First-principles data

| compound | symmetry | system | functional | remark | result | measured |
|---|---|---|---|---|---|---|
| Ge₃Mg₂O₈ | No. 186 | copper-for-magnesium substitution (4-fold site), sublattice concentration 1/4 | B1WC | - | theoretical widest DOS gap near the Fermi level E_F 2.337 eV; theoretical energy gap between occupied and unoccupied states 0.000 eV; total spin magnetic moment of the cell 1 μ_B; largest single-site spin moment (m_max) 0.623 μ_B | - |
| As₂PtSi₃ | No. 1 | gallium-for-silicon substitution (site 1 of 6), sublattice concentration 1/18 | r2SCAN-L | - | theoretical widest DOS gap near the Fermi level E_F 0.300 eV; theoretical energy gap between occupied and unoccupied states 0.000 eV | - |
| Sc3In2AlN6 | P2/m | - | DD-r2SCANH | - | theoretical widest DOS gap near the Fermi level E_F 2.190 eV; theoretical energy gap between occupied and unoccupied states 2.190 eV | - |
| F₅H₂K₂OV | No. 15 | - | WC | - | theoretical widest DOS gap near the Fermi level E_F 3.799 eV; theoretical energy gap between occupied and unoccupied states 0.108 eV | - |
| strontium aluminum oxide SrAl₄O₇ | No. 15 | sodium-for-aluminum substitution (site 1 of 2), sublattice concentration 1/8 | DD-r2SCANH | doubtful | theoretical widest DOS gap near the Fermi level E_F 5.010 eV | SrAl4O7 (C2/c): optical gap 5.11 eV (powder, doped with 15% Dy3+, combustion synthesis, UV absorption) |
| gallium sulfide GaS | No. 166 | aluminum-for-sulfur substitution, sublattice concentration 1/26 | HSE06 hybrid DFT | - | theoretical widest DOS gap near the Fermi level E_F 1.222 eV; theoretical energy gap between occupied and unoccupied states 0.000 eV; total spin magnetic moment of the cell 1 μ_B; largest single-site spin moment (m_max) 0.152 μ_B | GaS (3-layer polytype, R-3m): band gap 2.55 eV (film, room-temperature photoluminescence) |
| InGa3P3As | Cm | Sb substituting for P (site 2 of 4), 1 in 12 | HSE06 hybrid DFT | - | theoretical widest DOS gap near the Fermi level E_F 1.599 eV; theoretical energy gap between occupied and unoccupied states 1.599 eV | - |
| magnesium cadmium mercury telluride MgCd₂Hg₂Te₅ | No. 8 | - | PBE0 | - | theoretical widest DOS gap near the Fermi level E_F 1.708 eV; theoretical energy gap between occupied and unoccupied states 1.708 eV | - |